First-principles data

1. orthorhombic PdAuSn8 in C222: RPBE (remark: doubtful) mean density of states in a window of roughly ±0.2 eV centred on E_F 0.436 states/eV per atom
2. PdCu2O4 in C2/c, neutral O vacancy, 28-atom cell: PBEsol mean outward relaxation of the nearest neighbours around the defect -0.009 Å, maximum change in position of a host atom 0.323 Å
3. Sn3Ge2SiN8 in Pm, neutral Sn vacancy (site 1 of 3), 28-atom cell, from the pure elements: PBE+D3(BJ) (remark: doubtful: it includes the strain energy of another functional's geometry) E_form 7.89 eV
4. (010)-oriented orthorhombic magnesium silicon nitride surface in Pna2_1, 16.2 Å slab: vdW-DF2 calculated minimum direct band gap 3.271 eV [experiment: MgSiN2 (Pna21): smallest direct gap 6.35 eV (film, optical transmittance)]
5. monoclinic Ru2Cu3Al5 in C2/m: PBEsol (remark: without LO-TO splitting) highest-frequency Γ mode without LO–TO splitting 373 1/cm
6. (110)-oriented orthorhombic YAl2N3 surface in Cmc2_1, 15.0 Å slab: LDA ionization energy 4.05 eV
7. orthorhombic Be3La2As3P in Amm2: PBEsol (remark: doubtful: it includes the strain energy of another functional's geometry) Be3La2P4–Be3La2As4 mixing energy (P-6m2 endmembers as reference) -2.861 meV atom⁻¹
8. InAlSb2 in P3m1, (11-20) surface, 4.5 Å film: PBEsol ionization energy 5.23 eV
9. (11-20)-oriented rhombohedral NaBiTe2 surface in R-3m, 4.5 Å slab: HSE06@PBE calculated E_gap 2.17 eV
10. monoclinic WMo3Se2Te6 in Pm: rev-vdW-DF2 calculated largest eigenvalue gap in the neighborhood of the Fermi level 0.709 eV, calculated energy separation between the highest filled and lowest empty states 0.709 eV
11. orthorhombic TiNbGeSi3 in C222: PBE (remark: doubtful: it includes the strain energy of another functional's geometry) formation energy from the elements -0.49 eV/atom
12. Ni2B in I4/mcm: LDA mean density of states in a window of roughly ±0.4 eV centred on E_F 0.623 states/eV per atom
13. Sb3GaSe2S2Te2, freestanding sheet: HSE06 (remark: doubtful) E_vac − E_CBM 4.44 eV
14. (001)-oriented orthorhombic Nb3N5 surface in Cmcm, 5.2 Å slab: PBE mean NN distance 1.931 Å, distance between the top and bottom atomic planes of the slab 4.197 Å, shortest interatomic distance 1.869 Å
15. alpha-tin monoxide, freestanding sheet, N = 2 layers: PBEsol calculated E_gap 1.09 eV [experiment: SnO (P4/nmm): optical gap 4.2 eV (nanostructure, 1 layer, electron energy-loss onset)]
16. BaCd2Sb2 in P-3m1: PBE lattice parameter a 4.872 Å, lattice parameter c 8.156 Å, density 6.000 g/cm³, mean NN distance 3.057 Å, shortest interatomic distance 2.936 Å [experiment: a = 4.77, c = 8.08 Å (single crystal, single-crystal X-ray diffraction)]
17. tetragonal PrYH6 in P4/mmm: PBEsol+U maximum local spin moment 2.090 μB
18. (110)-oriented tetragonal CdIn surface in P4/nmm, 4.5 Å slab: PBE+D3 (remark: doubtful: the k-mesh, or the interpolation on it, may be too coarse) mean density of states in a window of roughly ±0.2 eV centred on E_F 0.695 states/eV per atom
19. FePtGa2 in P4/mmm, (110) surface, 4.2 Å film: SevenNet-0 (machine-learned potential) surface energy γ 1.01 J m-2
20. rhombohedral potassium bismuthate (KBiO3) in R-3c, (11-20) face, 6.0 Å slab: SCAN calculated minimum direct band gap 0.375 eV
21. (110)-oriented tetragonal MnAuZn2 surface in P4/mmm, 7.8 Å slab: PBEsol calculated E_gap 0.00 eV
22. C15 TaV2 in Fd-3m, neutral V vacancy, 24-atom cell: r²SCAN mean outward relaxation of the nearest neighbours around the defect -0.142 Å, maximum change in position of a host atom 0.164 Å
23. trigonal Ba2SrSi6 in P-3m1: PET-OMat-S (machine-learned potential) stiffness matrix element C44 48.94 GPa, Poisson's ratio ν_H in the Hill approximation 0.221, longitudinal acoustic velocity (polycrystalline average) 5.036 km s⁻¹, S-wave velocity of the polycrystalline material 3.015 km s⁻¹, θ_D from the mean sound velocity 339.6 K
24. RbKS3 in Cmc21, (100) surface, 7.4 Å film: SCAN E_vac − E_CBM 2.73 eV
25. triclinic SnSi5C4Ge2 in P1: r2SCAN+rVV10 mean density of states in a window of roughly ±0.4 eV centred on E_F 0.077 states/eV per atom
26. manganese phosphide (MnP), (100)-oriented slab, t ≈ 10 Å, outermost P atoms replaced with As: PBEsol calculated E_gap 0.00 eV
27. (110)-oriented zinc-blende indium antimonide surface, 9.4 Å slab: PBE ionization energy 4.57 eV [experiment: ionisation energy 4.84 eV (single crystal, (110) face, 1x1 surface)]
28. monoclinic RbAuI3 in C2/m: PBEsol directional harmonic mean hole mass ⟨1/m_h*⟩⁻¹ 0.265 m_0
29. monoclinic Zr6Co4GeSi5 in Cm, point defect Sc_Zr (site 6 of 6), Sc doping level: 16.7%: PBE mean density of states in a window of roughly ±0.4 eV centred on E_F 0.732 states/eV per atom
30. orthorhombic ZrTi3Si8 in Amm2, neutral point defect V_Si (next to 2 Si, 4 Ti and 2 Zr), 36-atom host supercell: PBEsol mean outward relaxation of the nearest neighbours around the defect -0.059 Å, maximum change in position of a host atom 0.466 Å
31. triclinic Pd4AsP3Br4 in P1: PBEsol (remark: doubtful: it includes the strain energy of another functional's geometry) PdPBr–PdAsBr mixing energy (P212121 endmembers as reference) 2.337 meV atom⁻¹
32. (0001)-oriented hexagonal Pt2Si3 surface in P6_3/mmc, 18.1 Å slab: rev-vdW-DF2 (remark: doubtful: it includes the strain energy of another functional's geometry) surface energy γ 1.34 J m-2